When orthorhombic F3 H1 Si1 (Cmc21) (at 3 GPa) is calculated with DD-r2SCANH, the calculated smallest direct gap is 13.78 eV.
We ran DFT-r2SCAN on monoclinic As2 Fr2 Ga2 O1 (C2/m) (remark: doubtful) and found that its hole mass (harmonic mean over directions) is 1.738 m_e.
When trigonal F6 Hg1 Rb1 Sc1 (P312) is calculated with HISS+SOC, the volume is 19.5 Å³ per atom.
When orthorhombic K1 O3 Ta1 (Cmmm) is calculated with B3LYP, the calculated smallest direct gap is 4.712 eV. When K1 O3 Ta1 (Pm-3m) is measured, the smallest direct gap is 4.15 eV (295 K, spectroscopic ellipsometry).
We ran mBEEF on RbInC2O6 (R-3) and found that its volume is 14.3 Å³ per atom.
We ran PET-OMat-S (machine-learned potential) on NaTbO2 (I41/amd) (+0.5% biaxial strain in the (001) plane) and found that its energy relative to the unstrained cell is 0.475 meV/atom and its mean in-plane stress, positive in tension is 1.074 GPa.
When In2GaAlSb4 (Cm) is calculated with DFT-PBEsol, the elastic Debye temperature is 220.7 K.
When Cs2MoOBr5 (I4mm) is calculated with mTASK, the hole mass (harmonic mean over directions) is 3.244 m_e and the largest spin moment on one atom is 1.042 μB.